When CaPt₃O₆ (Cmmm, no. 65) is calculated with r2SCAN meta-GGA, the bulk modulus is 208 GPa. We ran r2SCAN+rVV10 on AgAt (F-43m, no. 216) and found that its bulk modulus is 30 GPa. We ran r2SCAN meta-GGA on SnTa₂MoSe₃S₃ (P6₃, no. 173) and found that its bulk modulus is 50 GPa. We ran r2SCAN+U on Bi₄Ti₃O₁₂ (R-3, no. 148) and found that its bulk modulus is 156 GPa. We ran r2SCAN meta-GGA on V₁₂Co₂GaSi (Fm-3, no. 202) and found that its bulk modulus is 203 GPa. We ran r2SCAN meta-GGA on TiTa₃ (Pm-3n, no. 223) and found that its bulk modulus is 185 GPa. We ran r2SCAN+U on Sr4CrTiV2O12 (Cmmm) and found that its bulk modulus is 185 GPa. When zircon ScVO₄ is calculated with r2SCAN meta-GGA, the bulk modulus is 165 GPa. When it is measured, the bulk modulus is 178 GPa (zircon, 300 K, high-pressure powder XRD). When ordered W₀.₅Mo₀.₅O₃ (P1, no. 1) is calculated with r2SCAN+U, the bulk modulus is 41 GPa. When V5Ge3 (I4/mcm) is calculated with r2SCAN meta-GGA, the bulk modulus is 143 GPa. When Nb₉Bi (P4/mmm, no. 123) is calculated with r2SCAN meta-GGA, the bulk modulus is 164 GPa. We ran r2SCAN+rVV10 on Tl₅SrTiTaSe₈ (P2, no. 3) and found that its bulk modulus is 28 GPa. When ZnSnO₂ (Cmc2₁, no. 36) is calculated with r2SCAN+rVV10, the bulk modulus is 45 GPa. When Te8S (C2) is calculated with r2SCAN+rVV10, the bulk modulus is 23 GPa. We ran r2SCAN meta-GGA on hexagonal alpha-Al₂S₃ and found that its bulk modulus is 36 GPa. We ran r2SCAN+U on Ba4SrFeRu2O12 (P4) and found that its bulk modulus is 112 GPa. When LiLuTiO₄ (Pnma, no. 62) is calculated with r2SCAN meta-GGA, the bulk modulus is 118 GPa. When Hf₄B₄BiS (P-6m2, no. 187) is calculated with r2SCAN meta-GGA, the bulk modulus is 174 GPa. When Na₂PtIn (F-43m, no. 216) is calculated with r2SCAN meta-GGA, the bulk modulus is 57 GPa. We ran r2SCAN meta-GGA on Ca3N2 (C2/m) and found that its bulk modulus is 75 GPa. We ran r2SCAN meta-GGA on BeCdZn2P4 (P21) and found that its bulk modulus is 83 GPa. When Zn₃Al₂Si₇Se₄ (P-4m2, no. 115) is calculated with r2SCAN meta-GGA, the bulk modulus is 75 GPa. We ran r2SCAN meta-GGA on CoRhAl6 (P-6m2) and found that its bulk modulus is 144 GPa. When TiNb₃Al₂₀ (P312, no. 149) is calculated with r2SCAN meta-GGA, the bulk modulus is 113 GPa. When VAl (Fd-3m, no. 227) is calculated with r2SCAN meta-GGA, the bulk modulus is 112 GPa. We ran r2SCAN meta-GGA on KInAs₄ (Fdd2, no. 43) and found that its bulk modulus is 36 GPa. When YRu₂Sb (Fm-3m, no. 225) is calculated with r2SCAN meta-GGA, the bulk modulus is 171 GPa. When MgO2 (I4/mcm) is calculated with r2SCAN meta-GGA, the bulk modulus is 159 GPa. When NaLa₃RuO₆ (R-3c, no. 167) is calculated with DFT (PBEsol), the bulk modulus is 155 GPa. When Ca₂OCl₂ (P2₁/c, no. 14) is calculated with r2SCAN meta-GGA, the bulk modulus is 46 GPa. When Nb9AuIn (I4mm) is calculated with r2SCAN meta-GGA, the bulk modulus is 161 GPa. When AuCu3-type LuGa₃ is calculated with DFT (PBEsol), the bulk modulus is 79 GPa.